{"formula": "CaHfZnSb3", "sg": "P21/m", "xc": "r2SCAN+rVV10", "mean atomic volume [Å3/atom]": 26}
{"formula": "orthorhombic Zn(NH3)CO3", "sg": "Pna21, no. 33", "xc": "r2SCAN+rVV10", "B0 [GPa]": 25}
{"formula": "double perovskite IrNaO6Sm2", "measured": "volume 12.66 Å³/atom (294 K, diffraction)", "xc": "r2SCAN", "mean atomic volume [Å3/atom]": 13}
{"formula": "trigonal CsKO6Rb2Te2", "sg": "P321, no. 150", "xc": "r2SCAN", "conduction-band density-of-states effective mass [m_0]": 1.9, "conduction-band effective DOS at room temperature [cm⁻³]": 6.6e+19, "energy of the next conduction band above the lowest one [eV]": 0.75, "hole effective mass [m_0]": 8.4, "valence-band density-of-states effective mass [m_0]": 7.0, "Nv at room temperature [cm⁻³]": 4.6e+20}
{"formula": "orthorhombic ordered Zr0.5Ti0.5Ir", "sg": "Cmcm, no. 63", "xc": "r2SCAN", "interband contribution to ε2 at 3 eV": 23, "interband contribution to ε2 at 5 eV": 15}
{"formula": "orthorhombic Ga2La3Ni", "sg": "Pnma, no. 62", "xc": "r2SCAN", "plasma energy ħω_p [eV]": 1.85, "vF,rms [×10⁵ m/s]": 2.22, "product of resistivity and mean free path [×10⁻¹⁶ Ω m²]": 34.4, "smallest principal plasma frequency [eV]": 1.31, "max. plasma freq. [eV]": 2.28, "best-axis ρλ [×10⁻¹⁶ Ω m²]": 23.2}
{"formula": "monoclinic Ag2CuMnO4", "sg": "P2/m, no. 10", "xc": "r2SCAN+U", "antiferromagnetic ordering temperature [K]": 47, "mean-field critical temperature [K]": 98, "paramagnetic Curie–Weiss temperature [K]": 89, "width of the magnon spectrum [meV]": 39, "highest magnon speed [km/s]": 1.3, "minimum magnon velocity v_min [km/s]": 1.0}
{"formula": "monoclinic BaF5Pd", "sg": "C2/c, no. 15", "xc": "HSE06", "magnitude of the largest Pd magnetic moment within atomic spheres [μB]": 0.56}
{"formula": "orthorhombic Fe2Pd2Pt", "sg": "Immm, no. 71", "xc": "r2SCAN", "Fe 3d projected DOS at the Fermi level (states/eV per Fe atom)": 0.81, "Pd 4d projected DOS at the Fermi level (states/eV per Pd atom)": 0.31, "Pt 5d projected DOS at the Fermi level (states/eV per Pt atom)": 0.26}
{"formula": "monoclinic Al2Ge4Y3", "sg": "C2/m, no. 12", "xc": "r2SCAN", "stiffness matrix element C44 [GPa]": 68.9, "stiffness matrix element C55 [GPa]": 55.4, "stiffness matrix element C66 [GPa]": 55.6, "stiffness matrix element C15 [GPa]": 11.1, "stiffness matrix element C25 [GPa]": 1.5, "stiffness matrix element C35 [GPa]": 8.2}
{"formula": "monoclinic C3H2KN5O5", "sg": "P21/c, no. 14", "xc": "r2SCAN+rVV10", "Nv at room temperature [cm⁻³]": 1.2e+21, "VB1–VB2 splitting [eV]": 0.00}
{"formula": "monoclinic Au2Ho7Te2", "sg": "C2/m, no. 12", "xc": "r2SCAN", "remark": "4f levels left out", "DOS at EF with SOC [per eV per atom]": 0.60}
{"formula": "Y2CoIrZn", "sg": "Imm2", "xc": "r2SCAN", "Co spin moment magnitude (with SOC) [μB]": 1.24}
{"formula": "tetragonal PbRh6U", "sg": "P4/mmm, no. 123", "xc": "r2SCAN", "heat of formation [eV per atom]": -0.4}
{"formula": "kotulskite (PdTe)", "xc": "r2SCAN", "optical reflectivity R at 450 nm [%]": 62, "optical reflectivity R at 550 nm [%]": 79, "optical reflectivity R at 633 nm [%]": 76, "optical reflectivity R at 650 nm [%]": 75}
{"formula": "monoclinic F6KLiV", "sg": "C2, no. 5", "xc": "r2SCAN+U", "V local moment [μB]": 0.79}
{"formula": "orthorhombic CuSbSe", "sg": "Pnma, no. 62", "xc": "HSE06", "calculated energy band gap [eV]": 0.5}
{"formula": "monoclinic MgO7P2Sn", "sg": "P21/c, no. 14", "xc": "r2SCAN", "linear pressure coefficient of Eg [meV/GPa]": 30.0, "calculated slope of Eg versus the natural logarithm of volume [eV]": -1.48, "bulk modulus of elasticity [GPa]": 49.3}
{"formula": "ScH2I3", "sg": "P63/mmc", "xc": "r2SCAN+rVV10", "nearest-neighbour H–H distance [Å]": 0.75, "nearest-neighbour Sc–I distance [Å]": 2.88}
{"formula": "orthorhombic F2Li5PSe4", "sg": "Amm2, no. 38", "xc": "r2SCAN shifted to the HSE06 gap", "calculated absorption onset relative to the band gap [eV]": 0.55, "E_onset (direct absorption, α = 10/μm) [eV]": 3.41, "absorption coefficient at 589 nm from direct transitions [per μm]": 0.00, "ideal solar cell efficiency η (thickness L = 0.5 μm, direct absorption) [%]": 7.4}
{"formula": "6H-Ba3CoO9Sb2", "xc": "r2SCAN+U", "electric field gradient (EFG) Vzz at cobalt nuclei [×10²¹ V/m²]": 8.43, "EFG asymmetry parameter η at the Co site": 0.00, "magnitude of CQ(Co) [MHz]": 85.6, "Co NQR frequency ν_NQR (highest line) [MHz]": 18.3, "electric field gradient (EFG) Vzz at antimony nuclei [×10²¹ V/m²]": 1.60, "EFG asymmetry parameter η at the Sb site": 0.07}
{"formula": "Ta5Ru6Pd", "sg": "Immm", "xc": "r2SCAN", "ρλ figure of merit along the worst transport axis [×10⁻¹⁶ Ω m²]": 36.1}
{"formula": "orthorhombic BaIrSn2", "sg": "Cmcm, no. 63", "case": "193Ir Mössbauer effect", "xc": "r2SCAN", "Ir Mössbauer isomer shift with respect to iridium metal [mm/s]": -0.20}
{"formula": "monoclinic Mg2S8Ti3V", "sg": "Cm, no. 8", "xc": "r2SCAN", "B0 [GPa]": 82}
{"formula": "tetragonal PdPt4Si3Y2", "sg": "P-4m2, no. 115", "xc": "r2SCAN", "unscreened free-electron (Drude) plasma energy [eV]": 4.34, "smallest principal Drude plasma energy ħω_p [eV]": 2.65, "lowest bulk plasmon energy [eV]": 16.75, "−Re(ε)/Im(ε) at a wavelength of 633 nm": 0.23, "solar absorptance of an opaque sample [%]": 42, "T_lum (film thickness 10 nm) [%]": 36}
{"formula": "Ti4CP2", "sg": "Pbam", "xc": "r2SCAN", "Ti 3d projected DOS at the Fermi level (states/eV per Ti atom)": 1.13, "C 2p projected DOS at the Fermi level (states/eV per C atom)": 0.036, "P 3p projected DOS at the Fermi level (states/eV per P atom)": 0.040}
{"formula": "orthorhombic B2NbTi", "sg": "Amm2, no. 38", "xc": "r2SCAN", "real relative permittivity (n² − k²) at 633 nm": 5.1, "optical dielectric constant (imaginary part, 633 nm)": 20}
{"formula": "orthorhombic La2O4Pt", "sg": "Cmce, no. 64", "xc": "r2SCAN shifted to the HSE06 gap", "calculated absorption onset relative to the band gap [eV]": 0.70, "E_onset (direct absorption, α = 10/μm) [eV]": 2.68, "absorption coefficient at 589 nm from direct transitions [per μm]": 0.014, "ideal solar cell efficiency η (thickness L = 0.5 μm, direct absorption) [%]": 7.3}
{"formula": "monoclinic LiMoO4Pa", "sg": "C2/m, no. 12", "xc": "r2SCAN+U", "average electron effective mass [m_0]": 5.70}
{"formula": "monoclinic La4N2S3", "sg": "C2/c, no. 15", "xc": "r2SCAN", "hole eff. mass (b direction) [m_0]": 1.7, "m* of holes at 5° from the a-axis [m_0]": 2.5, "m* of holes at 5° from the normal to (001) [m_0]": 3.3}
{"formula": "orthorhombic CaCuLaRh", "sg": "Amm2, no. 38", "xc": "r2SCAN", "per-atom electron population of the occupied La(5d) states": 2.3, "normalized first moment of the occupied La 5d projected density of states about EF [eV]": -2.17, "per-atom electron population of the occupied La(4f) states": 0.2, "normalized first moment of the occupied La 4f projected density of states about EF [eV]": -1.95, "per-atom electron population of the occupied Rh(4d) states": 8.6, "normalized first moment of the occupied Rh 4d projected density of states about EF [eV]": -2.17}
{"formula": "BaCr(PO4)2", "sg": "C2/m", "xc": "r2SCAN+U", "per-atom electron population of the occupied Ba(5p) states": 6.0, "barycentre of the filled part of the Ba 5p band referenced to the valence band edge Ev [eV]": -10.46, "per-atom electron population of the occupied Cr(3d) states": 3.9, "barycentre of the filled part of the Cr 3d band referenced to the valence band edge Ev [eV]": -3.29, "per-atom electron population of the occupied P(3p) states": 1.0, "barycentre of the filled part of the P 3p band referenced to the valence band edge Ev [eV]": -5.36}